Simulation summary

Within PBEsol, Se substituting for P (site 1 of 2) in In2AsP (P-4m2) (1 in 6) is found to have a lattice constant a of 4.267 Å, a unit-cell parameter c of 18.05 Å, an avg. dopant–NN distance (4 neighbors) of 2.729 Å and a change in cell volume per atom of 2.272 %. Within PBE, ε-W2C is found to have a lattice constant a of 5.253 Å and a unit-cell parameter c of 4.769 Å. Experimentally, W2C (P-31m) has a = 5.185, c = 4.723 Å (ε-Fe2N type, powder, sintered at 1920 K, composition about WC0.43-0.45, neutron diffraction). NaAlSi (#67) (-1% biaxial strain in the (110) plane) was studied in PBE, where its lattice constant a equals 5.787 Å, its cell parameter along the b axis equals 5.896 Å and its unit-cell parameter c equals 7.275 Å. Substitutional W on the Mo site in Mg2MoN2Cl (#187) (1 out of 4) was studied in PBEsol, where its lattice constant a equals 3.059 Å, its unit-cell parameter c equals 9.665 Å, its avg. dopant–NN distance (6 neighbors) equals 2.176 Å and its change in cell volume per atom equals 0.009 %. Within PBEsol, Pb substituting for In (site 2 of 2) in In2GaAl2As5 (Cm) (1 in 6) is found to have a lattice constant a of 7.178 Å, a cell parameter along the b axis of 4.137 Å, a unit-cell parameter c of 17.17 Å, an avg. dopant–NN distance (4 neighbors) of 2.735 Å and a change in cell volume per atom of 1.589 %. A sheet of ordered W0.5Mo0.5O3 was studied in PBEsol, where its lattice constant a equals 3.726 Å, its cell parameter along the b axis equals 3.750 Å and its z_max − z_min of the atomic positions equals 6.327 Å. Within r2SCAN+D3(BJ), substitutional Cl on the Te site (site 2 of 6) in InSb3Te6 (#160) (1 out of 24) is found to have a lattice constant a of 4.270 Å, a unit-cell parameter c of 61.46 Å, an avg. dopant–NN distance (3 neighbors) of 2.967 Å and a change in cell volume per atom of 0.087 %. Within PBEsol, hexagonal close-packed Zr is found to have a lattice constant a of 3.183 Å, a unit-cell parameter c of 5.127 Å, a mass per unit volume of 6.736 g cm⁻³, a mean nearest-neighbour distance of 3.154 Å and a minimum interatomic distance of 3.154 Å. Experiment gives Zr (P63/mmc) a = 3.23, c = 5.14 Å (α) and a density of 6.49 g/cm³ (hexagonal). N substituting for O (site 2 of 3) in B-Ta2O5 (C2/c) (10% N) was studied in PBEsol, where its lattice constant a equals 13.01 Å, its cell parameter along the b axis equals 4.875 Å, its unit-cell parameter c equals 5.522 Å, its avg. dopant–NN distance (2 neighbors) equals 1.960 Å and its change in cell volume per atom equals 1.475 %. GeP3 (#166) was studied in PBEsol, where its lattice constant a equals 7.052 Å, its unit-cell parameter c equals 9.502 Å, its mass per unit volume equals 4.030 g cm⁻³, its mean nearest-neighbour distance equals 2.296 Å and its minimum interatomic distance equals 2.240 Å. In the lab, GeP3 (R-3m) shows a = 7.05, c = 9.932 Å (diffraction). Within PBE, YScInN3 (Pmmm) is found to have a lattice constant a of 3.347 Å, a cell parameter along the b axis of 4.738 Å and a unit-cell parameter c of 9.945 Å. Within PBE, substitutional N on the O site (site 2 of 2) in ZnSnO3 (#155) (1 out of 24) is found to have a lattice constant a of 5.355 Å, a unit-cell parameter c of 14.40 Å, an avg. dopant–NN distance (4 neighbors) of 2.173 Å and a change in cell volume per atom of 0.221 %. Substitutional Fe on the Co site in CoNiSi4 (#123) (1 out of 4) was studied in PBEsol, where its lattice constant a equals 3.775 Å, its unit-cell parameter c equals 5.335 Å, its avg. dopant–NN distance (8 neighbors) equals 2.290 Å and its change in cell volume per atom equals 0.202 %. Within r2SCAN, Mg3ZnCd2Te6 (#8) is found to have a lattice constant a of 7.881 Å, a cell parameter along the b axis of 13.66 Å, a unit-cell parameter c of 7.868 Å, a mass per unit volume of 4.693 g cm⁻³, a mean nearest-neighbour distance of 2.741 Å and a cell angle beta (conventional cell) of 109.5 °. ordered W0.5Mo0.5N (#156) (-2% biaxial strain in the (0001) plane) was studied in PBE, where its lattice constant a equals 2.804 Å and its unit-cell parameter c equals 11.63 Å. ordered Ga1.5Al1.5N2P (#8) was studied in PBEsol, where its lattice constant a equals 12.57 Å, its cell parameter along the b axis equals 3.362 Å, its unit-cell parameter c equals 8.010 Å and its cell angle beta (conventional cell) equals 106.1 °. Within r2SCAN, substitutional H on the N site (site 1 of 2) in Hf2CN (#10) (1 out of 6) is found to have a lattice constant a of 5.588 Å, a cell parameter along the b axis of 3.241 Å, a unit-cell parameter c of 7.934 Å, an avg. dopant–NN distance (6 neighbors) of 2.340 Å and a change in cell volume per atom of 0.039 %. Ge2InSbTe5 (#156) was studied in rev-vdW-DF2, where its lattice constant a equals 4.235 Å and its unit-cell parameter c equals 17.26 Å. Within PBEsol, substitutional P on the Si site (site 1 of 3) in ordered Sn0.5Si0.5C (#156) (1 out of 9) is found to have a lattice constant a of 3.320 Å, a unit-cell parameter c of 16.32 Å, an avg. dopant–NN distance (4 neighbors) of 1.907 Å and a change in cell volume per atom of -0.589 %. ordered TiSi0.5Ge0.5 (#10) ((001) biaxial strain ε∥ = +1.5%, ordered-cell indexing) was studied in PBEsol, where its lattice constant a equals 2.866 Å, its cell parameter along the b axis equals 3.828 Å and its unit-cell parameter c equals 5.592 Å. Within PBEsol, Fe substituting for Mn in NaMnSb (P4/nmm) (1 in 8) is found to have a lattice constant a of 4.287 Å, a unit-cell parameter c of 7.390 Å, an avg. dopant–NN distance (4 neighbors) of 2.630 Å and a change in cell volume per atom of -1.486 %. Substitutional vanadium on the Sn site (site 2 of 2) in ordered Sn0.5Si0.5O2 (#3) (1 out of 6) was studied in PBE, where its lattice constant a equals 5.842 Å, its cell parameter along the b axis equals 5.193 Å, its unit-cell parameter c equals 9.360 Å, its avg. dopant–NN distance (4 neighbors) equals 1.768 Å and its change in cell volume per atom equals -0.534 %. Within r2SCAN, ordered CuIn0.5Ga0.5O2 (#51) is found to have a lattice constant a of 11.48 Å, a cell parameter along the b axis of 3.129 Å and a unit-cell parameter c of 5.466 Å. Within PBEsol, AgCuIn4 (I422) is found to have a lattice constant a of 6.759 Å, a unit-cell parameter c of 5.343 Å, a mass per unit volume of 8.581 g cm⁻³, a mean nearest-neighbour distance of 2.808 Å and a minimum interatomic distance of 2.671 Å. MnFePd6 (#225) was studied in PBE, where its lattice constant a equals 7.808 Å. In substituting for Hg (site 2 of 2) in Cd3Hg2ZnTe6 (P3m1) (25% In) was studied in PBE, where its lattice constant a equals 4.657 Å, its unit-cell parameter c equals 22.92 Å, its avg. dopant–NN distance (4 neighbors) equals 2.953 Å and its change in cell volume per atom equals 1.521 %. Substitutional N on the O site (site 5 of 7) in Cd2Zn5O7 (#160) (14.3% N substitution) was studied in PBE, where its lattice constant a equals 3.325 Å, its unit-cell parameter c equals 58.86 Å, its avg. dopant–NN distance (4 neighbors) equals 2.004 Å and its change in cell volume per atom equals -0.558 %. CrI3 (#151) was studied in PBE+D3(BJ), where its lattice constant a equals 6.815 Å, its unit-cell parameter c equals 19.64 Å, its mass per unit volume equals 5.457 g cm⁻³, its mean nearest-neighbour distance equals 2.709 Å and its average spacing between adjacent layers equals 6.547 Å. Experimentally, it has a density of 5.36 g/cm³ (X-ray). Within PBEsol, Li2Mg3As2Se (#123) is found to have a lattice constant a of 3.867 Å and a unit-cell parameter c of 9.860 Å. Within PBE, substitutional Ta on the Nb site in NbMo2 (#69) (12.5% Ta substitution) is found to have a lattice constant a of 3.204 Å, a cell parameter along the b axis of 4.556 Å, a unit-cell parameter c of 13.55 Å, an avg. dopant–NN distance (8 neighbors) of 2.797 Å and a change in cell volume per atom of 0.111 %. Within PBEsol, substitutional vanadium on the W site (site 1 of 3) in ordered W0.75Mo0.25O3 (#75) (1 out of 6) is found to have a lattice constant a of 5.252 Å, a unit-cell parameter c of 7.901 Å, an avg. dopant–NN distance (5 neighbors) of 1.829 Å and a change in cell volume per atom of 1.141 %. Within PBE+D3(BJ), substitutional vanadium on the Sn site in TiSnS4 (#156) (1 out of 4) is found to have a lattice constant a of 3.500 Å, a unit-cell parameter c of 11.32 Å, an avg. dopant–NN distance (6 neighbors) of 2.394 Å and a change in cell volume per atom of -3.104 %.